Within DFT-HSE06, Nb5Fe in Cmmm is found to have a D(E) averaged from about 0.2 eV below to about 0.2 eV above EF of 0.581 states/eV per atom. Cd₃SSe₂ in #156 was studied in Stillinger-Weber (force field), where its volume equals 26.7 A^3/atom. Within DFT-HSE06, ordered Cs₀.₅Rb₀.₅HCl₂ in #97 is found to have a formation enthalpy of -1.33 eV atom⁻¹. Within PET-MAD-S 1.6 (machine-learned potential), RhAsSe in P213 (remark: without LO-TO splitting) is found to have a maximum zone-center phonon frequency (no LO-TO splitting) of 270 cm^-1. Within DD-PBE0, Sc2BAlN4 in P3m1 is found to have a calculated electronic band gap of 3.92 eV. Within DFT-PBEsol, TiNb₂RuN₂ in #44 (remark: without LO-TO splitting) is found to have a maximum zone-center phonon frequency (no LO-TO splitting) of 637 cm^-1. La₂Pd₂GeAs in #187 (at 2 GPa) was studied in DFT-HSE06, where its volume equals 22.3 A^3/atom. hexagonal PdTe was studied in PET-MAD-S 1.6 (machine-learned potential), where its minimum optical phonon frequency ω_min at the Γ point (imaginary modes negative) equals 61.89 cm^-1. SrCa2P2 in P-3m1 was studied in AM05, where its orientationally averaged effective hole mass (harmonic average) equals 0.674 m₀, its shear modulus (VRH average) equals 23.37 GPa, its Hill-averaged Young's modulus equals 59.17 GPa, its C11 equals 75.57 GPa and its C12 equals 34.57 GPa. 2H-ScCuO2 in P63/mmc (at 2.5 GPa) was studied in DFT-r2SCAN, where its minimum optical phonon frequency ω_min at the Γ point (imaginary modes negative) equals 42.18 cm^-1, its mean κ_lat (T = 300 K) equals 24.47 W/(m·K), its basal-plane (⊥ c) lattice thermal conductivity at T = 300 K equals 21.69 W/(m·K), its lattice thermal conductivity parallel to c (300 K) equals 30.04 W/(m·K) and its Tr(κL)/3 at 300 K with zero isotopic mass variance equals 25.08 W/(m·K). LaCuGe3 in I4mm was studied in BEEF-vdW, where its calculated electronic band gap equals 0.00 eV. Within MACE-MPA-0 (machine-learned potential), ordered Hg₀.₄Zn₀.₆Se₀.₈Te₀.₂ in #160 (at 4 GPa) is found to have a volume of 25.8 A^3/atom. Lu₂TeSeH₂ in #187 was studied in DFT-r2SCAN, where its formation enthalpy equals -1.37 eV atom⁻¹. InGa₅Se₅S in #8 (at 4 GPa) was studied in r2SCAN+D3(BJ) (remark: without LO-TO splitting), where its maximum zone-center phonon frequency (no LO-TO splitting) equals 350 cm^-1. Within DFT-r2SCAN, Ca₃Zn in #187 (remark: doubtful) is found to have a mean Fermi velocity ⟨vF⟩ of 3.089 10⁵ m/s. Within OFR2, Al₄TiO₈ in #12 (remark: doubtful: it includes the strain energy of another functional's geometry) is found to have a formation enthalpy of -3.09 eV atom⁻¹. Within r2SCAN+D3(BJ), beta-InSe (uniaxial strain ∥ [11-20]: +1%) is found to have a lattice parameter c of 16.91 Å, a theoretical density of 5.397 g/cc, a nearest-neighbor distance averaged over all atoms of 2.643 Å, a shortest bond length from Se to its first coordination sphere of 2.643 Å, a maximum first-shell Se–neighbour separation r_max of 2.648 Å and an average lateral strain of -0.276 %. As measured, unstrained InSe (beta polytype, hexagonal, P63/mmc) has a = 4.005, c = 16.66 Å (single crystal, X-ray diffraction). As measured, unstrained InSe (hexagonal, P63/mmc) has a density of 5.55 g/cm³. Within MACE-MPA-0 (machine-learned potential), Ir₂AsPO₈ in #44 is found to have a Debye temperature ΘD from the average sound velocity of 374.9 K. Within DFT (LDA), Co₂Pt₂NiAl in #99 is found to have a calculated electronic band gap of 0.00 eV. Na₂AlF₅ in #123 was studied in DFT-PBEsol (remark: doubtful), where its orientationally averaged effective hole mass (harmonic average) equals 3.179 m₀. Within TASK, Ag₂AlBTe₂Se₂ in #5 (remark: doubtful) is found to have an orientationally averaged effective hole mass (harmonic average) of 0.736 m₀. Within DFT-PBEsol, Ga in #63 (at 9 GPa) (remark: without LO-TO splitting) is found to have a maximum zone-center phonon frequency (no LO-TO splitting) of 238 cm^-1. Experiment gives Ga (Cmce) at ambient pressure a highest zone-centre phonon of 246 cm⁻¹ (Raman scattering). ordered In₀.₄Ga₀.₆As₀.₆Sb₀.₄ in #160 was studied in SOGGA, where its formation enthalpy equals -0.11 eV atom⁻¹. La₃Y₃Zn₃AlTl₂ in #44 was studied in DFT-HSE06, where its formation enthalpy equals -0.44 eV atom⁻¹. Pb₂AlTaO₆ in #25 was studied in MACE-MPA-0 (machine-learned potential), where its volume equals 12.8 A^3/atom. Within DFT-PBEsol, wurtzite InAs in #186 (uniaxial strain ∥ [11-20]: +1%) is found to have a minimum optical phonon frequency ω_min at the Γ point (imaginary modes negative) of 38.19 cm^-1. Within optB86b-vdW, Na2CoSnO4 in P2/m is found to have a maximum site-projected spin moment of 2.557 Bohr magnetons. SrMgAg2In2 in P-3m1 was studied in HISS, where its minimum optical phonon frequency ω_min at the Γ point (imaginary modes negative) equals 47.99 cm^-1. HfWC in #157 was studied in DFT-r2SCAN, where its theoretical density equals 14.85 g/cc, its nearest-neighbor distance averaged over all atoms equals 2.169 Å, its lattice constant a equals 5.404 Å, its lattice parameter c equals 4.964 Å and its average distance from the Hf site to its 3 nearest neighbors equals 2.251 Å. Within MACE-MPA-0 (machine-learned potential), TiCoRuCu in F-43m is found to have a shear modulus (VRH average) of 52.53 GPa, a Hill-averaged Young's modulus of 143.4 GPa, a C11 of 216.1 GPa, a C12 of 158.4 GPa, a C44 of 78.42 GPa and a Poisson's ratio (Voigt–Reuss–Hill average) of 0.365. Within HISS, Rb₂CaThO₄ in #10 ((010) in-plane biaxial strain of +2.4%) is found to have a calculated Eg^dir of 5.261 eV. ordered CuIn₀.₅Ga₀.₅Te₂ in #121 ((001) in-plane biaxial strain of +1.5%) was studied in PET-MAD-S 1.6 (machine-learned potential), where its minimum optical phonon frequency ω_min at the Γ point (imaginary modes negative) equals 52.44 cm^-1.